Th2GeP (R-3m); DFT (PBEsol); E_form: -1.15 eV per atom
ordered Hg0.5Zn0.5I2 (C2/c); r2SCAN meta-GGA; conduction-band density of states effective mass: 0.31 m₀; effective electron mass m_n* in the direction of lowest mass: 0.27 m₀; largest principal value of the conduction-band effective mass tensor: 0.44 m₀; CB to CB+1 separation ΔE at the CBM k-point: 0.21 eV; m*_DOS,h: 3.54 m₀; lowest hole effective mass in any crystal direction: 1.33 m₀
Mg4HfAl3B4 (P-6m2); r²SCAN, for the best-conducting or the mean polarisation; energy ħω_pl of the lowest plasma resonance (highest-conductivity or mean polarisation): 7.29 eV
Ca5Ti2As6 (Pbam); HSE06 hybrid DFT; calculated minimum direct band gap: 1.41 eV
NaLaMgWO6 (R3); r2SCAN meta-GGA; frequency of the highest optical mode at q = 0 neglecting LO–TO splitting: 849 1/cm; position of the strongest Raman peak: 849 1/cm; Raman scattering efficiency of the strongest peak above 50 cm⁻¹: 301.1 10⁻⁹ per cm and steradian; differential Raman cross-section per unit volume summed over all non-LO lines above 50 cm⁻¹: 1005.8 10⁻⁹ per cm and steradian; integrated intensity of the strongest Raman peak relative to the total above 50 cm⁻¹ (LO modes excluded): 30 %
Mg2B3C (Pmm2); r2SCAN meta-GGA; V/N: 8.9 A^3/atom
KIBr2 (P4/mmm); r²SCAN+rVV10 with independent particles and HSE06's gap; electronic contribution to the relative permittivity at the independent-particle level: 4.49; polarization anisotropy of the absorption onset: 2.18 eV; maximum theoretical power conversion efficiency (PCE) of a solar absorber layer 500 nm thick: 4.7 %; absorption coefficient at 589 nm: 0.08 per μm
lithium zirconate (C2/m); r²SCAN+rVV10; E_form: -2.96 eV per atom; vs experiment: Li2ZrO3 (C2/c): formation enthalpy -1762.3 kJ/mol (298 K)
tetragonal CsAuCl3 perovskite (I4/mmm), gap: own, wavelength: 589, thickness: 30; r2SCAN meta-GGA; birefringence value (Δn) at λ = 589 nm: 0.670
CaAl4 (I4/mmm); r2SCAN meta-GGA; solar absorptance of a flat surface: 38 %; −Re(ε)/Im(ε) at a wavelength of 300 nm: 1.47; reflectance (300 nm): 73 %; visible light transmittance of a film 10 nm thick: 12 %; polarization-dependent reflectance difference (300 nm): 5 points; intermediate-to-maximum principal plasma frequency ratio: 1
Sb2PoTe2 (R-3m); r²SCAN+rVV10; V/N: 33.5 A^3/atom
PbGe2O5 (C2/c); r2SCAN meta-GGA; crystallographic density D_x: 7.28 g/cm^3; energy above the convex hull of competing phases: 58 meV atom⁻¹; cohesive energy: 4.75 eV per atom
chromium germanium telluride (R-3); HSE06 hybrid DFT; calculated minimum direct band gap: 1.34 eV
CsNa2Ag3Sb2 (R-3m); r²SCAN+rVV10; V/N: 28.7 A^3/atom
YPaO4 (I41/amd); r2SCAN meta-GGA (remark: without LO-TO splitting); highest Γ-point phonon frequency: 664 1/cm
LuRhF6 (R-3); r2SCAN meta-GGA; calculated minimum direct band gap: 2.62 eV
RbNaO (P4/nmm); r2SCAN meta-GGA; magnetic moment: 0.00 Bohr magnetons per atom
layered lithium cobalt oxide (R-3m); Slack's formula on r²SCAN+U's elastic constants; lattice thermal conductivity estimated with the Slack equation at 300 K: 40.1 W/(m K); vs experiment: thermal conductivity 4 W/(m K) (polycrystal, 280 K, steady-state)
Y4Nb3O12(AsO4) (C2); r²SCAN+rVV10; crystallographic density D_x: 5.51 g/cm^3; energy above the convex hull of competing phases: 3 meV atom⁻¹; cohesive energy: 6.90 eV per atom
InGaAl2N4 (Pm); HSE06 hybrid DFT; E_form: -0.83 eV per atom
Ag3I2Cl (Imm2); r²SCAN+rVV10 with independent particles and HSE06's gap, at 589 nm; birefringence at 589 nm (if below the direct band gap): 0.045; n at 589 nm (for ħω < direct E_g): 2.21
BaGe2F (P4/nmm), wavelength: 633, thickness: 10; DFT (PBEsol); chroma: 12; solar absorptance of a flat surface: 52 %; luminous transmittance T_lum at a film thickness of 10 nm: 49 %; spectral width of the hyperbolic region: 0.63 eV
AcAlO3 (Pm-3m); HSE06 hybrid DFT; E_form: -3.41 eV per atom
rubidium diuranate (P21/c); r2SCAN meta-GGA; E_form: -3.05 eV per atom; vs experiment: Rb2U2O7 (phase not stated): formation enthalpy -3232 kJ/mol, or -3.0452 eV/atom (298.15 K, solution calorimetry)